Q: What does LDA give for cubic cesium tin tribromide (space group Pm-3m) (biaxial ε∥ = +1%, (110) plane) (remark: doubtful: the gap is so narrow that the bands may be inverted)?
A: The mean electron effective mass is 0.07 m_e.

Q: What does GFN1-xTB (tight binding) give for an atomically thin sheet of ZrSe2 (zirconium diselenide) (uniaxially strained in-plane by +1.5%, normal to a shortest lattice vector)?
A: The energy relative to the unstrained cell is 1.339 meV/atom and the uniaxial stress, positive in tension is 0.656 N/m.

Q: What does PET-OMat-S+D3(BJ) (machine-learned potential) give for BiSb3S2Te4 (space group R3m)?
A: The volume is 30 Å³/atom.

Q: What does PET-OMAD-S (machine-learned potential) give for Pb5S3Se2 (space group R-3m) (+1.5% biaxial strain in the (0001) plane)?
A: The volume is 27 Å³/atom.

Q: What does PBE give for Cu2In5 (space group I4/mmm) (at a pressure of 2 GPa)?
A: The volume is 21 Å³/atom.

Task: estimate the MACE-MPA-0+D3(BJ) (machine-learned potential) result for MgCdZn2Te4 (space group Pm) (remark: without LO-TO splitting).
Answer: highest zone-center phonon frequency 258 cm-1

Q: What does r²SCAN give for half-Heusler NiMnSb (space group F-43m)?
A: The net magnetic moment is 1.4 μB/atom.
Measurements on it find a saturation moment per atom of 1.33 μB (C1_b half-Heusler).

Q: What does PBE give for Ta3WC2N2 (space group Cm) (biaxial ε∥ = -1.2%, (100) plane)?
A: The density of states within about 0.2 eV of the Fermi level is 0.377 states/eV per atom, the energy relative to the unstrained cell is 7.921 meV/atom and the mean in-plane stress, positive in tension is -9.730 GPa.

Q: What does LDA give for MgCo6Ge6 (space group P6/mmm) (under biaxial strain of +1% in the (10-10) plane, other dimensions fixed)?
A: The computed band gap is 0.0 eV.

Q: What does PBEsol give for HfZr3N4 (space group C2/m)?
A: The density of states within about 0.2 eV of the Fermi level is 0.306 states/eV per atom.

Q: What does PET-OMat-S (machine-learned potential) give for Al2NP (space group Ima2)?
A: The bulk modulus is 111 GPa.

Q: What does PBEsol give for In2Ga2AlN5 (space group R-3m) (remark: doubtful)?
A: The hole mass (harmonic mean over directions) is 0.638 m_e.

Q: What does PBE give for MnSe (manganese(II) selenide) (space group R-3m)?
A: The highest zone-centre vibration of the computed cell is 169.0 cm⁻¹.

Q: What does MACE-MPA-0 (machine-learned potential) give for Sr2Mg3As2O2 (space group I4/mmm)?
A: The shear modulus (Hill average) is 47.90 GPa, the Young's modulus (Hill average) is 116.2 GPa, the elastic constant C11 is 147.3 GPa, the elastic constant C12 is 51.80 GPa, the elastic constant C13 is 31.97 GPa and the elastic constant C33 is 99.51 GPa.

Q: What does PET-OMat-S (machine-learned potential) give for GaInAsSb (space group Pmm2) (uniaxially strained by -1% along [010]) (remark: without LO-TO splitting)?
A: The highest zone-center phonon frequency is 211 cm-1.

Q: What does r²SCAN give for KSrVO3 (space group Cmce)?
A: The net magnetic moment is 0.0 μB/atom.

Q: What does LDA give for In3Ag5O4 (space group C2/m) (at a pressure of 6 GPa)?
A: The density of states within about 0.4 eV of the Fermi level is 0.316 states/eV per atom.

Task: estimate the PBEsol result for HfZrTi2N4 (space group Pmmm).
Answer: volume 11 Å³/atom

Task: estimate the PBE result for TaNbC2 (space group P4/mmm) (constrained to the TaNbN2 lattice) (remark: doubtful).
Answer: density of states within about 0.2 eV of the Fermi level 0.329 states/eV per atom

Q: What does MACE-MPA-0 (machine-learned potential) give for In2ClI (space group P4/mmm)?
A: The elastic constant C44 is 2.76 GPa and the Poisson's ratio (Hill average) is 0.353.

Q: What does PBE give for Mg2CdPI2Cl (space group P4/mmm) (uniaxially strained by -1% along [001])?
A: The density of states within about 0.2 eV of the Fermi level is 0.098 states/eV per atom, the energy relative to the unstrained cell is 0.664 meV/atom and the uniaxial stress, positive in tension is -0.705 GPa.

Q: What does r²SCAN give for ZrW3TiC5 (space group R3m) (biaxial ε∥ = +2.4%, (0001) plane)?
A: The density of states within about 0.2 eV of the Fermi level is 0.377 states/eV per atom.

Task: estimate the PBEsol result for rock-salt tin(II) sulfide.
Answer: bulk modulus 62 GPa
Experiment gives SnS (Pnma) a bulk modulus of 36.6 GPa (synchrotron powder XRD under pressure).

Q: What does PBEsol give for In2AlP3 (space group P3m1)?
A: The mean electron effective mass is 0.10 m_e.

Q: What does r²SCAN give for Hg2O (mercurous oxide) (space group Pn-3m)?
A: The density of states within about 0.2 eV of the Fermi level is 0.292 states/eV per atom.

Task: estimate the PET-OMat-S (machine-learned potential) result for Ba2Pt5Pd5 (space group Cmmm).
Answer: formation energy -0.5 eV/atom

Task: estimate the PBE result for NiCoSi4 (space group R-3m).
Answer: volume 13 Å³/atom

Q: What does PBEsol give for Pb2HfTiO6 (space group P4/mmm)?
A: The computed smallest direct gap is 1.502 eV.

Q: What does PET-OMAD-S (machine-learned potential) give for HfZr3O8 (space group P-4m2) (under biaxial strain of +1.6% in the (001) plane, other dimensions fixed)?
A: The energy relative to the unstrained cell is 9.874 meV/atom and the mean in-plane stress, positive in tension is 8.707 GPa.

Q: What does TPSS give for In5N2P3 (space group Cm) (under biaxial strain of -3% in the (11-20) plane, other dimensions fixed)?
A: The density of states within about 0.2 eV of the Fermi level is 0.074 states/eV per atom.

Q: What does PBEsol give for SnGaGe2 (space group Pmm2) (constrained to the SnSiGe2 lattice)?
A: The mean Fermi velocity is 8.967 10⁵ m/s.

Task: estimate the PBE result for Tm2Ni3B2C4 (space group Cmmm).
Answer: formation energy -0.2 eV/atom